DFT results

Crystal  Symmetry  System  lab value  Theory  Remark  Result
TiZn2Si  P4/mmm  -  -  DFT (PBEsol)  -  formation enthalpy -0.37 eV/atom
ε-Cu3Sn  Pmmn  -  -  TM  -  density of states within about 0.2 eV of the Fermi energy 0.271 states/eV per atom
HfPtGa2  Cmcm, #63  -  -  HSE06 hybrid DFT  -  polycrystalline transverse sound velocity 2.333 km s⁻¹; θ_D from the mean sound velocity 304.3 K
YBiS3  P21/m  -  -  r2SCAN meta-GGA  doubtful: two programs disagree under PBEsol  hole effective mass m_h* harmonically averaged over directions 1.118 mₑ
PtAl7  P-1  -  -  TM  -  density of states within about 0.2 eV of the Fermi energy 0.330 states/eV per atom
Al5P2AsSb2  I-4m2, #119  -  -  HSE06 hybrid DFT  -  calculated smallest direct gap 1.412 eV
Li7O2Cl3  I4/mmm, #139  at 1.5 GPa  -  r2SCAN meta-GGA  without LO-TO splitting  top zone-centre optical mode 620 cm-1
β-sodium azide  -  started as R3m  formation enthalpy 21 kJ/mol  PET-OMAD-S+D3(BJ) (machine-learned potential)  -  formation enthalpy -0.25 eV/atom
Ge11C  P3m1, #156  -  -  r2SCAN meta-GGA  -  volume 21.0 Å^3/atom
SnSi6C7  I-4m2  -  -  PET-OMAD-S (machine-learned potential)  -  volume 11.0 Å^3/atom
scheelite yttrium niobate  -  -0.75% uniaxial strain along [001]  -  r2SCAN meta-GGA  -  elastic strain energy 0.431 meV per atom; axial stress under uniaxial loading (tensile positive) -1.489 GPa
LiSrSb  P-6m2, #187  -  -  PBEsol+D3  -  lowest Γ-point phonon frequency excluding acoustic modes (imaginary reported as negative) 86.68 cm-1
Sc2YN3  Pmmn, #59  -  -  LMBJ  -  calculated smallest direct gap 0.995 eV
In5AlP4As2  P3m1, #156  -  -  r2SCAN meta-GGA  -  calculated smallest direct gap 0.488 eV
CaScB4  P6/mmm, #191  -  -  rev-vdW-DF2  -  density of states within about 0.2 eV of the Fermi energy 0.220 states/eV per atom
MoPtNi2  I4/mmm, #139  -  -  HSE06 hybrid DFT  -  calculated VBM–CBM gap 0.00 eV
LuTi2InC  P4/mmm, #123  -  -  DFT (PBEsol)  -  bulk modulus B 131 GPa
InGa5Bi6  P3m1  -2% biaxial strain in the (0001) plane  -  r2SCAN meta-GGA  doubtful  elastic strain energy 7.313 meV per atom
SrCuZnGa2  I-4m2, #119  -  -  rVV10  -  density of states within about 0.2 eV of the Fermi energy 0.475 states/eV per atom
MgZn2CdTe2Se2  Pm, #6  -  -  PBEsol+D3(BJ)  -  volume 26.6 Å^3/atom
MgCd2Zn4O7  Cm, #8  +1% biaxial strain in the (001) plane  -  r2SCAN meta-GGA  -  calculated smallest direct gap 1.414 eV
FeRh2In  P4/mmm, #123  at 12 GPa  -  DFT (PBEsol)  -  lowest Γ-point phonon frequency excluding acoustic modes (imaginary reported as negative) 150.9 cm-1
CsYCdSe3  Cmcm, #63  -  optical gap 2.54 eV (for light along the 11.1 Å axis, at an unstated temperature, by optical absorption, on a single crystal)  r2SCAN50  -  calculated smallest direct gap 5.589 eV
SrLaO4  Cm  +1.5% biaxial strain in the (100) plane  -  r2SCAN meta-GGA  doubtful: two programs disagree under PBEsol  shortest O nearest-neighbour distance 1.368 angstrom
Zr4Si2CN  P-3m1, #164  -  -  r2SCAN+SOC  -  volume 15.8 Å^3/atom
Ca2MgN2  C2/m  -0.5% biaxial strain in the (001) plane  -  DFT (PBEsol)  -  elastic strain energy 0.415 meV per atom; mean biaxial stress (tension positive) -0.790 GPa
PbNbNO2  I4cm, #108  -  -  r2SCAN meta-GGA  -  calculated VBM–CBM gap 1.24 eV
Ga2AlPAs2  I-4m2, #119  -  -  BEEF-vdW  -  lowest Γ-point phonon frequency excluding acoustic modes (imaginary reported as negative) 82.25 cm-1
MnCo2S4  P-1, #2  -  -  OFR2  not the ground state; doubtful: it includes the strain energy of another functional's geometry  formation enthalpy -0.61 eV/atom
InAlO3  R3m, #160  -  -  DFT-LDA  -  bulk modulus B 205 GPa
Ag2MnPbTe4  I-42m  -  -  WC  -  volume 32.7 Å^3/atom
Hf4GaP  I422  -  -  WC  -  density of states within about 0.2 eV of the Fermi energy 0.415 states/eV per atom